compound  space group  system  method  calculated widest DOS gap near the Fermi level EF [eV]  calculated occupied-unoccupied gap [eV]  experiment
In4AlAsSb4  P1  Ga substituting for In (site 4 of 4), 1 in 12  TPSSh  0.475  0.475  -
KH2PO4  Fdd2  As substituting for P, 1 in 4  r²SCAN+rVV10  5.416  5.416  undoped KH2PO4 (tetragonal paraelectric, I-42d): band gap 7.6 eV